Task: estimate the r²SCAN-L result for Ru<sub>2</sub>CuPtO<sub>8</sub> in Immm, #71.
Answer: density of states within about 0.4 eV of the Fermi level 0.639 states/eV per atom

Task: estimate the r²SCAN+D4+SOC result for BaZnSi<sub>3</sub> in I-4m2, #119.
Answer: volume 20.3 Å³/atom

Task: estimate the PBEsol result for bismuth niobate in Cmc2<sub>1</sub>, #36 (uniaxially strained by +1.5% along [010]) (remark: without LO-TO splitting).
Answer: highest zone-center phonon frequency 862 cm-1
As measured, unstrained BiNbO4 (Pnna) has a highest zone-centre phonon of 894 cm⁻¹ (powder, Raman scattering at room temperature).

Q: What does HSE06 give for V<sub>2</sub>Pd in P4/nmm, #129?
A: The volume is 13.7 Å³/atom.

Q: What does HISS+SOC give for MgCu<sub>2</sub>Se<sub>2</sub> in P-3m1, #164?
A: The lowest optical phonon at the zone centre (negative if imaginary) is 89.50 cm⁻¹.

Q: What does WC give for YNi<sub>3</sub>Cu<sub>2</sub> in P6/mmm, #191 ((0001) in-plane biaxial strain of +1.5%)?
A: The calculated band gap is 0.00 eV.

Q: What does LAK give for La<sub>2</sub>AgAu in R3m, #160?
A: The calculated band gap is 0.00 eV.

Q: What does PET-MAD-S 1.6 (machine-learned potential) give for TiTaWMo in Pmmm?
A: The volume is 16.5 Å³/atom.

Q: What does r²SCAN+SOC give for CuAuSn in I4/mmm, #139 (uniaxial [110] strain of +4.5%, laterally clamped)?
A: The density of states within about 0.2 eV of the Fermi level is 0.305 states/eV per atom, the energy relative to the unstrained cell is 13.02 meV/atom and the uniaxial stress, positive in tension is 4.516 GPa.

Q: What does PET-OMat-S (machine-learned potential) give for In<sub>4</sub>GaN<sub>2</sub>Sb<sub>3</sub> in R3m, #160?
A: The volume is 26.1 Å³/atom.

Task: estimate the HSE06 result for Mo<sub>2</sub>Ge in P4/nmm, #129 (with the lattice vectors of Ti<sub>2</sub>Ge).
Answer: density of states within about 0.2 eV of the Fermi level 0.580 states/eV per atom

Task: estimate the HSE06 result for Sc2Pd2LiAu in Amm2.
Answer: density of states within about 0.2 eV of the Fermi level 0.532 states/eV per atom

Task: estimate the HSE06 result for VNb<sub>2</sub>N<sub>3</sub> in Cm, #8 (with the lattice vectors of TaNb<sub>2</sub>N<sub>3</sub>).
Answer: density of states within about 0.2 eV of the Fermi level 0.045 states/eV per atom

Q: What does LDA give for graphite (carbon) in P6<sub>3</sub>/mmc, #194 (uniaxially strained by -1% along [1-100]) (remark: without LO-TO splitting)?
A: The highest zone-center phonon frequency is 1651 cm-1.
In the lab, unstrained C (graphite, P63/mmc) shows a highest zone-centre phonon of 1588 cm⁻¹ (E1u infrared-active mode, infrared spectroscopy).

Q: What does N12 give for Zr<sub>2</sub>RuAl<sub>3</sub> in R-3m, #166?
A: The density of states within about 0.2 eV of the Fermi level is 0.883 states/eV per atom.

Task: estimate the rSCAN result for CaLaIr in I4mm.
Answer: formation energy -0.48 eV/atom